Simulation summary

Formula & Symmetry & System & Functional & Remark & Result & lab value \\
\hline
Sr4Cu4Si7Ge & Cm & - & HSE12s & - & calculated band gap 0.00 eV & - \\
Mo2Si3C5 & Cm & neutral H interstitial, 30-atom cell & GAM & doubtful: the average over energy may be far from the value at the Fermi level itself, and can even change the other way & density of states within about 0.4 eV of the Fermi level 0.337 states/eV per atom & - \\
NiAu5 & C2/m & (100) surface, 17.5 Å film & r2SCAN & - & density of states within about 0.2 eV of the Fermi level 0.506 states/eV per atom & - \\
Na2TaBiO6 & R3 & Mo_Ta defect, dopant: Mo, 25% & HSE06 & - & calculated widest gap near the Fermi level 1.925 eV; calculated gap between filled and empty levels 0.000 eV & - \\
TiTaO4 & - & thin (010)-oriented layer, ~11 Å thick, indexed on the ordered crystal's axes & HSE06 & - & ionization energy 4.71 eV & - \\
LaAuO(11-20) slab & R-3m & film 6.1 angstroms in thickness & r2SCAN & - & surface energy 0.75 J/m2 & - \\
Li2MgIn & Fm-3m & (110) surface, 14.1 Å film & HSE06 & doubtful: it includes the strain energy of another functional's geometry & surface energy 0.72 J/m2 & - \\
Nb2MoSi2 & P4/mbm & - & SOGGA & - & density of states within about 0.4 eV of the Fermi level 0.626 states/eV per atom & - \\
rutile germanium(IV) oxide & - & - & SCAN+rVV10 & - & calculated widest gap near the Fermi level 2.336 eV; calculated gap between filled and empty levels 2.336 eV & band gap 4.68 eV (rutile, 10 K, optical absorption) \\
Zn3S2Te & P63mc & (10-10) surface, 6.8 Å film & HSE03+SOC & - & calculated smallest direct gap 1.327 eV & - \\
HfNi2Cu(100) slab & I4/mmm & film 3.8 angstroms in thickness & HISS+SOC & - & work function 3.91 eV & - \\
RbKCl2 & Fm-3m & - & HSE06 & - & volume 29.6 Å³/atom & - \\
SrAgIn(10-10) slab & P-62m & film 13.5 angstroms in thickness & HISS & - & calculated band gap 0.00 eV & - \\
Sc3Zr & P63/mmc & - & r2SCAN & - & energy of formation 0.01 eV/atom & - \\
Hf4CuZn3 & P4/mmm & - & PBEsol & - & lowest optical phonon at the zone centre (negative if imaginary) 59.85 cm⁻¹ & - \\
orthorhombic BeSiN2 & Pna21 & Ag substituting for Si, 1 in 8 & PBEsol & doubtful: the cell isn't fully relaxed & substitution energy 9.80 eV & - \\
Pd2Au2Ag3(110) slab & C2/m & film 11.0 angstroms in thickness & HSE06 & - & calculated band gap 0.00 eV & - \\
Ag5Cu6Al & Cm & neutral v_Ag defect (next to 7 Ag and 6 Cu), 36-atom host supercell, chemical potentials taken from the elemental phases & PET-OMAD-S (machine-learned potential) & - & defect formation energy 1.28 eV & - \\
Ca3AuIn3Ge2 & P31m & neutral H_i defect, 27-atom host supercell, chemical potentials taken from the elemental phases & PET-OMat-S (machine-learned potential) & - & defect formation energy 0.30 eV & - \\
Bi5Se8(001) slab & F-43m & film 6.0 angstroms in thickness & r2SCAN & - & mean distance to the nearest neighbour 2.691 Å; distance between the film's outermost nuclei 3.182 Å; shortest distance between two atoms 2.655 Å & - \\
Co2Ge3O8 & C2/m & - & HISS & - & net moment 0.46 μB/atom & - \\
BaCo2N2 & I4/mcm & - & HSE12s & - & density of states within about 0.4 eV of the Fermi level 0.217 states/eV per atom & - \\
Zr5Al3N & P63/mcm & S_N defect, substituted fraction x = 1/4 & GAM & - & density of states within about 0.4 eV of the Fermi level 0.695 states/eV per atom & - \\
4H-metallic silver & P63/mmc & Si_Ag defect (site 1 of 2), substituted fraction x = 1/36 & BEEF-vdW & - & density of states within about 0.4 eV of the Fermi level 0.272 states/eV per atom & - \\